Computed values

With DFT-PBE, we obtain for Na2WF4Cl2 (P4/mmm) a cell volume per atom of 22.1 Å3/atom. With GFN1-xTB (tight binding), we obtain for Mo4S5Se3 (P3m1) (+1% biaxial strain in the (0001) plane) (remark: doubtful: it relaxed to a cell whose proportions differ from the given one's by over 8%) a total energy per atom referenced to zero strain of 1.986 meV atom⁻¹ and a mean biaxial stress (tension positive) of 1.674 GPa. Calculations on Au4Al5Zn3 (P-42m) with PET-OMat-S (machine-learned potential) yield a lowest optical-branch frequency at the BZ center (negative for an imaginary mode) of 58.81 cm-1. Calculations on Nb2O5 (P21/m) with HSE06@PBE yield a computed electronic band gap of 4.58 eV. When Nb2O5 (amorphous) is measured, the band gap is 3.4 eV. Calculations on W3Mo3B2P2 (Amm2) (+1% isotropic strain within the (001) plane) with PET-MAD-S 1.6 (machine-learned potential) yield a cell volume per atom of 12.9 Å3/atom. With DFT-PBE, we obtain for empressite (AgTe) a cell volume per atom of 27.3 Å3/atom. In the lab, it shows a volume of 25.74 Å³/atom (diffraction). With DFT-PBE, we obtain for Sc2InAlN4 (R-3m) (-1.2% biaxial strain in the (0001) plane) (remark: doubtful) a hole conductivity effective mass (directional harmonic mean) of 0.620 m_e. Calculations on MgZnSeTe (Pmm2) (+0.5% isotropic strain within the (001) plane) with DFT-PBEsol (remark: without LO-TO splitting) yield a highest optical phonon frequency at Γ of 282 cm-1. With DFT-PBEsol, we obtain for wurtzite ZnTe (P63mc) (at 6 GPa) (remark: without LO-TO splitting) a highest optical phonon frequency at Γ of 218 cm-1. In the lab, ZnTe (zinc blende, F-43m) at ambient pressure shows a highest zone-centre phonon of 177 cm⁻¹ (single crystal, 300 K, off-resonance Raman). Calculations on AgAlOSe (Pmm2) (at 2 GPa) with DFT-PBE yield a mean Fermi speed of 4.959 10⁵ m/s. Calculations on PtHg2 (P4/mmm) with WC yield a DOS near E_F (about ±0.2 eV) of 0.340 states/eV per atom and a mean Fermi speed of 9.030 10⁵ m/s. Calculations on Hf2NbCN2 (Imm2) with PET-OMAD-S (machine-learned potential) yield a ΔE_f of -1.48 eV/atom. Calculations on B2 TiRu with DFT-PBEsol yield a stiffness matrix element C44 of 92.89 GPa, a polycrystalline Poisson's ratio ν (Hill average) of 0.288, a polycrystalline longitudinal sound velocity of 6.662 km s⁻¹, an aggregate shear-wave velocity V_S of 3.635 km s⁻¹ and a Debye temperature from elastic constants of 499.3 K. Calculations on WMo2 (C2/m) ([010]–[001] shear strain: +1.8%) with r2SCAN+D3(BJ) yield a DOS near E_F (about ±0.2 eV) of 0.490 states/eV per atom. With vdW-DF, we obtain for beta-PbF2 (+2.4% (001) biaxial strain, out-of-plane dimension fixed) a total energy per atom referenced to zero strain of 9.520 meV atom⁻¹ and a mean biaxial stress (tension positive) of 3.183 GPa. With PBE+D3(BJ), we obtain for ZrI4 (P2/c) a unit cell dimension a of 7.162 Å, a lattice parameter b of 8.343 Å, a cell parameter along the c axis of 7.010 Å, a volumetric mass density of 5.005 g/cm³, a mean nearest-neighbor separation of 2.779 Å and a conventional unit cell angle β of 108.5 degrees. When it is measured, the density is 4.793 g/cm³ (monoclinic). Calculations on KCuVN2 (P-4m2) with DFT-r2SCAN yield a DOS near E_F (about ±0.2 eV) of 0.252 states/eV per atom, a spin polarisation of the electronic states near the Fermi level of 96.37 % and a largest atomic spin magnetic moment of 1.104 μB. With RPBE, we obtain for Fe2IrPd (P4/mmm) (+1.6% isotropic strain within the (001) plane) a largest atomic spin magnetic moment of 2.915 μB. Calculations on B3PAsSb (P3m1) with DFT-PBEsol yield an electron effective mass of 0.31 m_e. With SevenNet-l3i5 (machine-learned potential), we obtain for Ga5AlN6 (Cm) (+2.4% isotropic strain within the (010) plane) a cell volume per atom of 12.0 Å3/atom. With rev-vdW-DF2, we obtain for ilmenite-type MgSnO3 (R-3) a computed electronic band gap of 2.57 eV. Experimentally, MgSnO3 (phase not stated) has an optical gap of 3.38 eV (film, direct allowed, spray-deposited from 1:1 Mg:Sn solution, annealed at 500 C, Tauc plot). With PET-OMat-S (machine-learned potential), we obtain for Au6CTe (P-6m2) (remark: without LO-TO splitting) a highest optical phonon frequency at Γ of 507 cm-1. Calculations on Be2TeSe (P-4m2) with DFT-PBE yield a volumetric mass density of 4.656 g/cm³, a mean nearest-neighbor separation of 2.322 Å, a unit cell dimension a of 3.843 Å, a cell parameter along the c axis of 5.423 Å and a mean distance between the tellurium site and the 4 closest atoms of 2.417 Å. Calculations on K2Li2AsBr (R3m) (external pressure of 1 GPa) with DFT-PBEsol yield a unit cell dimension a of 4.983 Å, a cell parameter along the c axis of 25.61 Å, a volumetric mass density of 2.233 g/cm³, a mean nearest-neighbor separation of 2.835 Å, a minimum distance from Br to its nearest neighbors of 3.105 Å and a longest center-to-vertex distance in the Br coordination polyhedron of 3.257 Å.